Simulation summary

rock-salt ytterbium phosphide
functional: DFT (PBE)
G (polycrystalline average): 39.4 GPa
Young's modulus of a randomly oriented polycrystal: 98.7 GPa
isotropic transverse contraction ratio: 0.253
C11: 165 GPa
C12: 17.1 GPa
C13: 17.1 GPa
observed: C11 270.3 GPa (NaCl structure, single crystal, Brillouin scattering), C12 150.4 GPa (NaCl structure, single crystal, Brillouin scattering)

L21 Ni2ZrSn
functional: OFR2
volume per atom: 15.2 Å³ per atom
observed: volume 15.38 Å³/atom (diffraction)

wurtzite cadmium selenide (space group P6_3mc)
functional: HSE06+D3
remark: the highest of several in any direction
long-wavelength LO phonon frequency ω_LO: 215 cm-1
observed: zone-centre LO phonon 212 cm⁻¹ (wurtzite, single crystal, E1)

sillenite bismuth silicon oxide
functional: RPBE
computed min. direct gap: 2.73 eV

L21 Pd2HfGa
functional: BLYP
total magnetic moment per atom: 0.00 μ_B/atom

LiMgVO4 (space group Cmcm)
functional: r2SCAN+D4
formation enthalpy: -2.77 eV atom⁻¹

Cu3Au-type CrPt3
functional: SCAN
a-axis length: 3.863 Å
observed: a = 3.873 Å (diffraction)

NaAsS2 (space group P2_1/c)
functional: MS2
volume per atom: 23.4 Å³ per atom
observed: volume 23.13 Å³/atom (diffraction)

Zn3In2S6 (space group P3m1), geometry optimized at the r²SCAN+rVV10 level
functional: HSE06 with spin-orbit coupling
computed min. direct gap: 0.75 eV
observed: band gap 2.8 eV (optical absorption)

Co2FeGa (space group Fm-3m)
functional: vdW-DF2
a-axis length: 5.857 Å
observed: a = 5.751 Å (powder X-ray diffraction)

vacancy-ordered double perovskite cesium tellurium iodide
functional: revPBE+D3
a-axis length: 11.746 Å
observed: a = 11.7 Å (K2PtCl6 type, X-ray powder diffraction)

C15 LaRu2 (space group Fd-3m)
functional: r2SCAN meta-GGA
cohesion energy: 5.61 eV atom⁻¹

zinc-blende indium arsenide (space group F-43m)
functional: PET-OMat, harmonic, on a structure that the potential relaxed and DFT didn't
zone-center transverse-optic mode frequency ω_TO: 199 cm-1
observed: zone-centre TO phonon 6.57 THz (cubic)

gadolinium oxide (space group Ia-3)
functional: BEEF-vdW
formation enthalpy: -3.51 eV atom⁻¹
observed: formation enthalpy -1819.6 kJ/mol (298.15 K)

lanthanum copper oxysulfide (space group P4/nmm)
functional: MS2
volume per atom: 16.6 Å³ per atom
observed: volume 17.00 Å³/atom (diffraction)

orthorhombic Sb2Se3 (space group Pnma)
functional: HSE06, corrected for spin-orbit coupling
computed band gap E_g: 1.41 eV
observed: band gap 1.2 eV (300 K)